NaNiH3 in Pm-3m was studied in r2SCAN, where its magnetic moment equals 0.00 μB per atom.
Within r²SCAN+U, O11 Sr4 Ti4 in Pmm2 is found to have a magnetic moment of 0.10 μB per atom.
Cr1 S1 Te1 in F-43m was studied in r2SCAN, where its magnetic moment equals 0.00 μB per atom.
pyrochlore Ca2Ir2O7 was studied in r2SCAN, where its magnetic moment equals 0.08 μB per atom.
Within r2SCAN, Sr2Ti2As2OF2 in I4/mmm is found to have a magnetic moment of 0.00 μB per atom.
Within r2SCAN, Li2CoGeS4 in Pc is found to have a magnetic moment of 0.00 μB per atom.
Within r²SCAN+U, Ga2VO4 in Imma is found to have a magnetic moment of 0.00 μB per atom.
Within r2SCAN, MAB phase Mn2AlB2 in Cmmm is found to have a magnetic moment of 0.00 μB per atom.
Bi2 Eu1 I1 O4 in P4/mmm was studied in r2SCAN, where its magnetic moment equals 0.00 μB per atom.
Within r2SCAN, BaIrO3 in C2/c is found to have a magnetic moment of 0.20 μB per atom. In the lab, BaIrO3 (9-layer polytype, C2/m) shows a saturation moment per atom of 0.006 μB (5 K, magnetisation).
Ag1 Cu2 Mn1 S4 in I-42m was studied in r2SCAN, where its magnetic moment equals 0.25 μB per atom.
Within r²SCAN+U, Mg1 Ni1 O6 Ti2 in R3 is found to have a magnetic moment of 0.00 μB per atom.
Ba3CaRuO6 in R-3c was studied in r2SCAN, where its magnetic moment equals 0.00 μB per atom.
Within r2SCAN, Eu2 H6 Mg1 in P-3m1 is found to have a magnetic moment of 1.56 μB per atom.
Within r2SCAN, Ba1 Fe1 N2 in Cmce is found to have a magnetic moment of 0.00 μB per atom.
Ba3NbO6 in P1 was studied in r2SCAN, where its magnetic moment equals 0.10 μB per atom.
Within r2SCAN, Al1 Cr4 Cu1 S8 in F-43m is found to have a magnetic moment of 0.00 μB per atom.
Cr3 O14 P4 in P-1 was studied in r²SCAN+U, where its magnetic moment equals 0.10 μB per atom.
NiMn2O8 in P-3 was studied in r²SCAN+U+rVV10, where its magnetic moment equals 0.18 μB per atom.
Within r2SCAN, NiAuF in Pmn21 is found to have a magnetic moment of 0.00 μB per atom.
La1 Mn1 Nb1 O6 Sr1 in Pc was studied in r²SCAN+U, where its magnetic moment equals 0.00 μB per atom.
Ga4 Mn1 O8 in C2/m was studied in r²SCAN+U, where its magnetic moment equals 0.23 μB per atom.
Within r²SCAN+U, cubic double perovskite Sr2NiMoO6 is found to have a magnetic moment of 0.00 μB per atom.
Cu2 S5 Sr2 U1 in C2/m was studied in r2SCAN, where its magnetic moment equals 0.20 μB per atom.